Computed values

CeNiGa (space group Pnma, #62) | DFT-r2SCAN (remark: the magnetic order is undecided) | largest atomic moment 0.74 μB | magnetisation 0.00 T | size of the spin polarisation at Fermi level 0.0 % | lead of parallel spins over the best other order -3 meV per magnetic atom
La3Fe2Si2Se (space group I4/mmm) | DFT-r2SCAN | largest atomic moment 2.45 μB | magnetisation 0.00 T | size of the spin polarisation at Fermi level 0.0 % | lead of parallel spins over the best other order -131 meV per magnetic atom
Cs3Rb4GdO5 (space group P1, #1) | DFT-r2SCAN (remark: the magnetic order is undecided) | largest atomic moment 6.81 μB | magnetisation 0.24 T | lead of parallel spins over the best other order 0.0 meV per magnetic atom
FeNiP (space group P-62m) | DFT-r2SCAN | largest atomic moment 1.52 μB | magnetisation 0.00 T | size of the spin polarisation at Fermi level 0.0 % | lead of parallel spins over the best other order -20 meV per magnetic atom
EuCuTeF (space group P4/nmm, #129) | DFT-r2SCAN (remark: the magnetic order is undecided) | largest atomic moment 6.76 μB | magnetisation 1.01 T | lead of parallel spins over the best other order 0.0 meV per magnetic atom
VIrGe (space group Pnma, #62) | DFT-r2SCAN | largest atomic moment 1.92 μB | magnetisation 0.00 T | size of the spin polarisation at Fermi level 0.0 % | lead of parallel spins over the best other order -105 meV per magnetic atom
V5Sb4 (space group I4/m, #87) | DFT-r2SCAN | largest atomic moment 1.86 μB | magnetisation 0.36 T | size of the spin polarisation at Fermi level 17 %
LuFe4Ge2 (space group Pnnm, #58) | DFT-r2SCAN | largest atomic moment 2.64 μB | magnetisation 1.09 T | size of the spin polarisation at Fermi level 9 % | lead of parallel spins over the best other order 21 meV per magnetic atom; vs observed: ordered moment 0.44 μB (orthorhombic low-temperature phase, powder, for Fe, neutron diffraction)
CaCu5-type GdCu5 | DFT-r2SCAN | largest atomic moment 7.09 μB | magnetisation 0.99 T | size of the spin polarisation at Fermi level 18 % | lead of parallel spins over the best other order 3 meV per magnetic atom
Yb3PtN (space group Pm-3m, #221) | r2SCAN+rVV10 | largest atomic moment 0.33 μB | magnetisation 0.11 T | size of the spin polarisation at Fermi level 77 %
ordered GaZr0.5Ti0.5Se (space group P4mm, #99) | r2SCAN+rVV10 (remark: the magnetic order is undecided) | largest atomic moment 0.21 μB | magnetisation 0.00 T | size of the spin polarisation at Fermi level 0.0 % | lead of parallel spins over the best other order -0.7 meV per magnetic atom
CeNi2Ge2 (space group I4/mmm, #139) | DFT-r2SCAN | largest atomic moment 0.80 μB | magnetisation 0.00 T | size of the spin polarisation at Fermi level 0.0 % | lead of parallel spins over the best other order -8 meV per magnetic atom